{"formula": "Cd₄SSe₂Te", "sg": "P3m1", "xc": "Stillinger-Weber (force field)", "lowest optical phonon at the zone centre (negative if imaginary) [cm⁻¹]": 46.08}
{"formula": "AgLiCl₂", "sg": "Pmn2₁", "xc": "PET-MAD-S 1.6+D3(BJ) (machine-learned potential)", "remark": "without LO-TO splitting", "highest zone-center phonon frequency [cm⁻¹]": 374}
{"formula": "Bi₇AsSe₄", "sg": "P3m1", "xc": "WC", "density of states within about 0.4 eV of the Fermi level [states/eV per atom]": 0.383}
{"formula": "HfSi₄Ge₅", "sg": "I4̄m2", "xc": "SevenNet-0 (machine-learned potential)", "elastic constant C11 [GPa]": 104.9, "elastic constant C12 [GPa]": 55.19, "elastic constant C13 [GPa]": 71.03, "elastic constant C33 [GPa]": 125.9, "elastic constant C44 [GPa]": -18.12}
{"formula": "Ge3N4", "sg": "I-43d", "xc": "PBEsol", "energy relative to the P63/m structure [meV/atom]": 44.83}
{"formula": "WSSe", "sg": "Cm", "case": "+3% uniaxial strain along [010], other dimensions held", "xc": "HSE06@PBE", "calculated smallest direct gap [eV]": 1.952, "experiment": "WSSe (alloy, P63/mmc): optical gap 1.77 eV (1 layer, micro-photoluminescence peak)"}
{"formula": "Nb₂Pd₃Se₈", "sg": "Pbam", "case": "ε_biax = +2% in the (001) plane", "xc": "r2SCAN", "mean electron effective mass [electron masses]": 0.56}
{"formula": "AlTaTiC", "sg": "P6₃mc", "xc": "r2SCAN", "density of states within about 0.4 eV of the Fermi level [states/eV per atom]": 0.319}
{"formula": "stishovite (SiO₂)", "sg": "P4₂/mnm", "case": "at 12 GPa", "xc": "PBEsol", "calculated band gap [eV]": 5.77, "experiment": "SiO2 (P42/mnm) at ambient pressure: optical gap 8.75 eV (single crystal, 290 K, optical absorption threshold)"}
{"formula": "TiO₂", "sg": "P3₂21", "case": "ε_biax = -0.75% in the (0001) plane", "xc": "PBEsol", "lattice constant a [Å]": 5.670, "lattice constant c [Å]": 6.336, "density [g/cm³]": 2.256, "mean distance to the nearest neighbour [Å]": 1.807, "shortest distance from Ti to its first shell of neighbours [Å]": 1.807, "longest distance from Ti to its first shell of neighbours [Å]": 1.807, "experiment": "unstrained TiO2 (tetragonal): density 4.23 g/cm³ (298 K)"}
{"formula": "HfZrCN", "sg": "R3m", "case": "-0.75% biaxial strain in the (0001) plane", "xc": "PBEsol", "volume [Å³ per atom]": 11.9}
{"formula": "fcc Co", "xc": "r2SCAN", "elastic constant C12 [GPa]": 173.9, "elastic constant C44 [GPa]": 163.1, "largest spin moment on one atom [μB]": 1.875, "Poisson's ratio (Hill average)": 0.285, "longitudinal speed of sound in a polycrystal [km/s]": 6.226, "transverse speed of sound in a polycrystal [km/s]": 3.411, "experiment": "C12 160 GPa (298 K), C44 92 GPa (298 K), Poisson's ratio 0.337 (β (fcc), 298 K); Co (P63/mmc): transverse speed of sound 3000 m/s; Co (cubic close-packed (fcc), nanocrystalline, Fm-3m): ordered moment 1.8 μB (film, 21.6 nm, for Co, 300 K, SQUID magnetometry); Co (hcp, P63/mmc): longitudinal speed of sound 5730 m/s (293 K)"}
{"formula": "Ta₂SiGe", "sg": "Pmm2", "xc": "PBE", "remark": "without LO-TO splitting", "highest zone-center phonon frequency [cm⁻¹]": 360}
{"formula": "Rb₂Se₃", "sg": "Cmc2₁", "case": "uniaxial [010] strain of -2.25%, laterally clamped", "xc": "PBEsol", "mean electron effective mass [electron masses]": 0.49}
{"formula": "Bi2O2Se", "sg": "I4/mmm", "xc": "HSE06@PBE", "calculated smallest direct gap [eV]": 2.236}
{"formula": "GaInTe₃", "sg": "P6₃/mmc", "xc": "r2SCAN", "volume [Å³ per atom]": 32.2}
{"formula": "ZnEu₂P₂", "sg": "Cmc2₁", "xc": "PBE+U", "lattice constant a [Å]": 4.184, "lattice constant b [Å]": 15.96, "lattice constant c [Å]": 7.374, "experiment": "a = 4.178 Å (single crystal, single-crystal X-ray diffraction, on the paper's own axes)"}
{"formula": "Mn₂P", "sg": "P6̄2m", "case": "in the ferromagnetic phase", "xc": "revTPSS", "volume [Å³ per atom]": 11.2, "experiment": "Mn2P (P-62m): volume 12.26 Å³/atom (diffraction)"}
{"formula": "TiNbSi2", "sg": "Pmmm", "case": "+3% uniaxial strain along [010], other dimensions held", "xc": "LDA", "lowest optical phonon at the zone centre (negative if imaginary) [cm⁻¹]": -75.90}
{"formula": "Mn₂Ni₃Pd₃N₂", "sg": "P4mm", "xc": "r2SCAN", "density of states within about 0.2 eV of the Fermi level [states/eV per atom]": 0.590, "spin polarisation near the Fermi level [%]": -49.69, "largest spin moment on one atom [μB]": 4.356}
{"formula": "NbBiBa₂O₆", "sg": "P4/mmm", "xc": "vdW-DF-C09", "remark": "doubtful: it includes the strain energy of another functional's geometry", "formation energy [eV per atom]": -2.64}
{"formula": "TiSiC₂", "sg": "P3m1", "case": "P3m1-type order, 38% pairs of dissimilar atoms", "xc": "HSE06", "remark": "doubtful: it includes the strain energy of another functional's geometry", "energy relative to the P3m1 order with 25% unlike pairs [meV/atom]": 19.89}
{"formula": "Ni₂W₃", "sg": "P4/mmm", "xc": "PBE", "density [g/cm³]": 15.84, "mean distance to the nearest neighbour [Å]": 2.658, "lattice constant a [Å]": 2.679, "lattice constant c [Å]": 19.53, "mean distance from the W site to its 12 nearest neighbours [Å]": 2.736}
{"formula": "Zn3InGaO6", "sg": "R3m", "case": "+1% uniaxial strain along [0001]", "xc": "PBE", "volume [Å³ per atom]": 12.4}
{"formula": "GaInNSb", "sg": "Pmm2", "xc": "MS2", "density of states within about 0.2 eV of the Fermi level [states/eV per atom]": 0.278, "mean Fermi velocity [10⁵ m/s]": 7.736}
{"formula": "SnTiSr₂O₆", "sg": "I4/m", "case": "under uniaxial strain of +1.6% in the [100] direction", "xc": "PBEsol", "energy relative to the unstrained cell [meV/atom]": 2.201, "uniaxial stress, positive in tension [GPa]": 3.536}
{"formula": "NiMo2", "sg": "Fm-3m", "xc": "r2SCAN", "volume [Å³ per atom]": 15.6}
{"formula": "Fe₃TiO₆", "sg": "R3", "xc": "CHGNet 0.3.0 (machine-learned potential)", "volume [Å³ per atom]": 10.7}
{"formula": "PtSi", "sg": "Pm3̄m", "xc": "r2SCAN", "density of states within about 0.2 eV of the Fermi level [states/eV per atom]": 0.295, "mean Fermi velocity [10⁵ m/s]": 10.69}
{"formula": "TiHfSr₂O₆", "sg": "P4/mmm", "xc": "AM05", "remark": "doubtful", "mean electron effective mass [electron masses]": 0.64}
{"formula": "2H-Ge", "case": "under uniaxial strain of -0.75% in the [112̄0] direction", "xc": "PET-OMAD-S (machine-learned potential)", "remark": "without LO-TO splitting", "highest zone-center phonon frequency [cm⁻¹]": 287, "experiment": "unstrained Ge (4-layer polytype, P63/mmc): highest zone-centre phonon 299 cm⁻¹ (powder, Raman)"}
{"formula": "dolomite MgCaC₂O₆", "case": "-3.6% biaxial strain parallel to (0001), zero out-of-plane strain", "xc": "r2SCAN+rVV10", "calculated smallest direct gap [eV]": 6.147}